Q: What does DFT-PBEsol give for Ti2RhAl3 (space group P3m1)?
A: The mean atomic volume is 15.6 Å³/atom.

Task: estimate the LAK result for Co2C (space group Pnnm) (-2.25% biaxial strain in the (001) plane).
Answer: mean atomic volume 9.0 Å³/atom
In experiments on unstrained Co2C (Pnnm), the volume is 9.38 Å³/atom (diffraction).

Task: estimate the DFT-PBEsol result for VCu5 intermetallic (space group Cmmm) (remark: not the ground state).
Answer: mean atomic volume 11.8 Å³/atom

Task: estimate the N12 result for gallium niobium oxide (GaNbO4) (space group F-43m) (ε_[110] = +0.75%, uniaxial).
Answer: mean atomic volume 24.6 Å³/atom
Measurements on unstrained GaNbO4 (C2) find a volume of 12.59 Å³/atom (diffraction).

Task: estimate the LDA+U result for Mg3ZnSe2Te2 (space group R3m).
Answer: mean atomic volume 27.4 Å³/atom

Task: estimate the TPSS result for ScPt2In intermetallic (space group Fm-3m).
Answer: mean atomic volume 17.6 Å³/atom

Task: estimate the hybrid DFT (HSE06) result for L10 PtPd.
Answer: mean atomic volume 15.1 Å³/atom

Q: What does DFT-PBEsol give for NdInOSe2 (space group P4/nmm) (P = 4.5 GPa)?
A: The mean atomic volume is 19.8 Å³/atom.

Q: What does DFT (r2SCAN) give for magnesium mercury tin arsenide (MgHgSn2As4) (space group I-4)?
A: The mean atomic volume is 28.0 Å³/atom.

Task: estimate the optB88-vdW result for In2BC2 (space group I4/mmm).
Answer: mean atomic volume 14.1 Å³/atom

Task: estimate the MACE-MPA-0+D3(BJ) (machine-learned potential) result for N (space group Immm) (remark: doubtful: it relaxed to a cell whose proportions differ from the given one's by over 8%).
Answer: mean atomic volume 23.2 Å³/atom

Q: What does DFT (r2SCAN) give for NaHS (space group C2) (remark: doubtful)?
A: The mean atomic volume is 22.0 Å³/atom.

Q: What does DFT (LDA) give for In2Al2PAs3 (space group Cm)?
A: The mean atomic volume is 24.1 Å³/atom.

Q: What does rVV10 give for Ge2LaNbO6 (space group R3)?
A: The mean atomic volume is 14.7 Å³/atom.

Q: What does r2SCAN+D3(BJ) give for LiC2S2 (space group C2/m)?
A: The mean atomic volume is 18.0 Å³/atom.

Task: estimate the DFT-PBEsol result for CdHg3S3Se (space group R3m).
Answer: mean atomic volume 26.2 Å³/atom

Q: What does revTPSS give for Sr2CaAg3 (space group P4/mmm)?
A: The mean atomic volume is 27.7 Å³/atom.

Q: What does DFT (r2SCAN) give for mercury tin arsenide (HgSnAs2) (space group I-42d)?
A: The mean atomic volume is 28.5 Å³/atom.

Q: What does DFT (r2SCAN) give for Y2In3Ga3N8 (space group P3m1)?
A: The mean atomic volume is 14.6 Å³/atom.

Task: estimate the DFT (r2SCAN) result for Li2BaAsP (space group I4mm).
Answer: mean atomic volume 21.0 Å³/atom

Task: estimate the DFT (LDA) result for Hf2Sn intermetallic (space group Cmmm) (under biaxial strain of -1% in the (100) plane).
Answer: mean atomic volume 20.2 Å³/atom

Task: estimate the DFT (r2SCAN) result for potassium iridium telluride (KIrTe2) (space group P-3m1).
Answer: mean atomic volume 28.3 Å³/atom

Q: What does DFT (LDA) give for cadmium mercury telluride (CdHgTe2) (space group I-42d)?
A: The mean atomic volume is 32.9 Å³/atom.

Q: What does vdW-DF-cx give for InAl5P3N3 (space group P3m1)?
A: The mean atomic volume is 16.3 Å³/atom.

Task: estimate the optPBE-vdW result for In3AlP2As2 (space group Amm2) (ε_[001] = +1.5%, uniaxial).
Answer: mean atomic volume 26.8 Å³/atom

Q: What does PET-OMAD-S+D3(BJ) (machine-learned potential) give for magnesium telluride (MgTe) (space group R-3m)?
A: The mean atomic volume is 29.9 Å³/atom.
Measurements on MgTe (P63mc) find a volume of 32.42 Å³/atom (diffraction).

Task: estimate the DFT-PBEsol result for InB3Sb4 (space group Cm).
Answer: mean atomic volume 21.3 Å³/atom

Q: What does PET-MAD-S 1.6 (machine-learned potential) give for ZrTiCo2Cu2In2 (space group P-4m2) (under biaxial strain of +1.6% in the (110) plane)?
A: The mean atomic volume is 15.2 Å³/atom.

Task: estimate the hybrid DFT (HSE06) result for strontium scandium silver telluride (SrScAgTe3) (space group Cmcm).
Answer: mean atomic volume 29.2 Å³/atom

Q: What does DFT-PBEsol give for Al4PAsSb2 (space group R3m)?
A: The mean atomic volume is 25.2 Å³/atom.

Task: estimate the DFT (r2SCAN) result for NbCoAg intermetallic (space group P6_3/mmc).
Answer: mean atomic volume 15.3 Å³/atom

Task: estimate the rVV10 result for hafnium tin sulfide (HfSnS4) (space group P2/m).
Answer: mean atomic volume 23.4 Å³/atom